compound, symmetry, case, expt., theory, remark, result
Ti2Mo2C3, "C2/m, #12", dilute As impurity, -, LDA, -, solution energy of As on the C site 2.33 eV; enthalpy of solution of As substituting for C at the solubility limit 3.61 eV; As_C defect relaxation volume ΔV_rel 12.7 Å³
KHg(NO3)Cl2, P63/mmc, -, -, r²SCAN+rVV10, -, conduction-band effective mass 2.01 m₀
Fe2(C2O4)(HPO4)2·2H2O, "P-1, #2", -, -, r²SCAN+U+rVV10, -, bulk modulus B 43 GPa
MgGeO3, R3c, -, "MgGeO3 (Pbca): optical gap = 5.68 eV (polycrystal, 295 K, diffuse reflectance)", HSE, -, theoretical direct gap Eg^dir 4.71 eV; theoretical band gap with SOC 4.64 eV
Nb6RhAu, "Pm-3, #200", -, -, r²SCAN, -, bulk modulus B 203 GPa
Cu2MgGeSe4, "I-42m, #121", -, -, r²SCAN, -, D_calc 4.96 g/cm³; formation energy ΔEcp relative to the most competing phases 18 meV per atom; atomization energy per atom 3.52 eV per atom
Ca4Fe9O17, "C2, #5", -, -, HSE, -, theoretical band gap Eg 0.4 eV
1T-titanium ditelluride, "P-3m1, #164", -, -, r²SCAN+D4, -, energy barrier for interlayer sliding 2.74 meV Å⁻²; interlayer sliding barrier (at the harder gap if there are two) 2.74 meV Å⁻²
Ta2VC3, "P-3m1, #164", -, -, r²SCAN, -, bulk modulus B 298 GPa
Cu16Mg7VO32, "Cm, #8", -, -, r²SCAN+U, -, theoretical band gap Eg 0.0 eV
Na2NbI6(0001) slab, "R-3, #148", -, -, r²SCAN+rVV10, -, IP 5.7 eV
cubic perovskite potassium bismuthate(1 0 0) slab, "Pm-3m, #221", -, -, r²SCAN+rVV10, -, surface energy γ 0.9 J m-2
BaSi2O5 (barium disilicate), "C2/c, #15", -, -, r²SCAN, -, magnetic moment 0.0 μ_B/atom
V2Mn3Ga, P-3m1, -, -, r²SCAN, -, magnetic moment 0.7 μ_B/atom
ZnIn2SnO6, "R3, #146", Ni atom occupying a Sn lattice site (Ni_Sn), -, "r²SCAN, against HSE06's band edges", -, donor energy level below the bottom of the conduction band 2.12 eV; acceptor level position above Ev 2.43 eV; ionisation energy of the defect's deepest level with respect to the closer band edge 0.85 eV
CaZr(BO3)2 (calcium zirconium borate), "R-3, #148", "(10-14) surface, on: cation", -, r²SCAN, with the H2O split, E_ads(H2O) on a metal or metalloid ion -1.51 eV; relative energy of adsorption ΔEad(H2O) − ΔEad(NH3) at a surface metal or metalloid ion -0.10 eV
SmRh2Pt(0001) slab, "R-3m, #166", -, -, r²SCAN, -, Ead of O using r²SCAN -0.36 eV; E_ads of CO (r2SCAN) -2.70 eV; E_ads(O) − E_ads(CO) (r²SCAN) 2.343 eV
ordered In0.75Ga0.25Sb(1 0 2) slab, "I-42m, #121", -, -, RPBE, relaxed again to a volume 9% larger than its try's, "DFT-RPBE adsorption energy E_ads of H 0.79 eV; OH adsorption energy using the revised PBE functional of Hammer, Hansen and Nørskov 0.58 eV; H adsorption energy minus OH adsorption energy (RPBE) 0.21 eV"
Ba15Cu32GeO32, "I-4m2, #119", -, -, r²SCAN, -, ΔHf -1.4 eV per atom
Tl24Zn7SnCl40(1 1 0) slab, "I-4m2, #119", -, -, r²SCAN, -, surface energy γ 0.1 J m-2
In2Se2S, "I4_1md, #109", -, -, r²SCAN+rVV10, -, magnetic moment 0.0 μ_B/atom
LiCoAsO4 (lithium cobalt arsenate), "Pnma, #62", -, -, r²SCAN+rVV10, -, ΔHf -1.6 eV per atom
Mg3Pd4Si, "P4/mmm, #123", -, -, r²SCAN+rVV10, -, bulk modulus B 118 GPa
BaMg3Ga(1 0 0) slab, "P2_1/m, #11", -, -, r²SCAN, -, Ead of H using r²SCAN -0.59 eV; Ead of O using r²SCAN -2.28 eV; difference in adsorption energies (H minus O) at the r²SCAN level 1.69 eV
MgTiN2(10-14) slab, "R-3m, #166", -, -, "band alignment (HSE06, as a correction to r²SCAN+rVV10)", -, minimum band offset relative to CdTe (HSE06) -1.18 eV; hybrid-functional (HSE06) hole barrier ΔEv from CdTe for the most stable surface -1.18 eV; electron injection barrier from CdTe at the most stable face (HSE06) 0.89 eV
Ta3Ni7, P-1, "(01-1) surface, no spin", -, r²SCAN, -, work function φ 4.7 eV
Sr3Ga4O9, P-1, -, -, HSE, -, theoretical direct gap Eg^dir 4.70 eV
FeSbO4, I41md, -, "FeSbO4 (rutile, P42/mnm): density = 6 g/cm³ (powder)", r²SCAN+U, -, D_calc 6.03 g/cm³; formation energy ΔEcp relative to the most competing phases -80 meV per atom
Sc4As3Se, "Cmmm, #65", -, -, GGA-PBEsol, -, shear modulus of elasticity 61 GPa; elastic modulus 149 GPa
AgCu2PS4, Pmn21, (010) surface, -, r²SCAN+rVV10, -, EA (semi-local DFT) 3.59 eV; ionization potential (semilocal DFT) 5.31 eV
MgZn2O3, "Cmc2_1, #36", -, "MgZn2O3 (alloy, P63mc): band gap = 3.99 eV (film, optical transmission)", HSE, -, theoretical band gap Eg 3.4 eV
BaPbSi2O6, "Cmcm, #63", -, "volume = 15.51 Å³/atom (296 K, diffraction)", r²SCAN+rVV10, -, volume 15 Å^3/atom